Crystal & Symmetry & System & experimental value & Theory & Remark & Result \\
\hline
argutite (germania) & - & (001) slab, film thickness 5.8 Å & - & r2SCAN & - & electron affinity (EA) 5.52 eV \\
ordered ZrNCl$_{0.5}$Br$_{0.5}$ & R3m & nanosheet, thickness 1 layer & - & LDA & - & theoretical band gap 1.74 eV \\
C40 tantalum disilicide (0001) surface & - & film thickness 8.8 Å & - & SevenNet-0 (machine-learned potential) & - & surface energy σ 1.54 J/m² \\
Ti$_2$HfCN$_2$ & Imm2 & - & - & PBEsol & - & theoretical band gap 0.00 eV \\
InGa3Se3S & P3m1 & As substituting for Se (site 1 of 3), 1 in 12 & - & LDA & doubtful: the moment doesn't fit the electron count, so bands are partly filled on this k-mesh & total spin moment m$_s$ of the cell 0.556 μB; highest spin moment of any atom 0.045 μB \\
ordered SnPtS$_{1.5}$Se$_{2.5}$ & - & nanosheet & - & HSE03 & doubtful & ionization potential (IP) 6.41 eV \\
InBi & F-43m & Pb substituting for In, 1 in 16 & - & RPBE & - & electronic density of states near the Fermi level (within about 0.4 eV) 0.145 states/eV per atom \\
ordered Sn$_{0.75}$Ge$_{0.25}$O$_2$ & P2 & substitutional Ga impurity at the Sn site (GaSn) (site 1 of 3), 1 out of 6 & - & PBEsol & - & total spin moment m$_s$ of the cell 1 μB; highest spin moment of any atom 0.144 μB \\
ferroelectric LiTaO3 & R3c & neutral Li-on-Ta antisite, 40-atom cell & undoped LiTaO3 (R3c): band gap = 4.6 eV & HSE03 & - & theoretical maximum gap around the Fermi energy 1.946 eV; theoretical electronic gap between occupied and empty levels 0.000 eV; total spin moment m$_s$ of the cell 4 μB; highest spin moment of any atom 0.808 μB \\
LiGe & I41/amd & - & - & r2SCAN & - & electronic density of states near the Fermi level (within about 0.4 eV) 0.203 states/eV per atom \\
InGaAl2O6 & R3 & neutral Ga-on-Al antisite (site 2 of 2), 40-atom cell, from the pure elements & - & PET-MAD-S 1.6 (machine-learned potential) & - & formation energy 3.04 eV \\
Al$_8$C$_4$S$_3$O & R3m & - & - & PBEsol & - & E$_{form}$ -0.61 eV atom⁻¹ \\
chalcopyrite magnesium germanium arsenide & - & - & - & HSE06@PBE & - & theoretical band gap 1.42 eV \\
α-germanium monoselenide & Pnma & - & smallest direct gap = 1.21 eV (orthorhombic layered, 300 K, photoreflectance) & HSE06@PBE & - & theoretical min. direct gap 1.339 eV \\
boron trioxide (B$_2$O$_3$) & R-3c & nanosheet, 2L & - & LDA & - & ionization potential (IP) 7.44 eV \\
sinoite (disilicon dinitride oxide) & - & substitutional F impurity at the O site (FO), 1 out of 6 & - & LDA & - & total spin moment m$_s$ of the cell 0.973 μB; highest spin moment of any atom 0.208 μB \\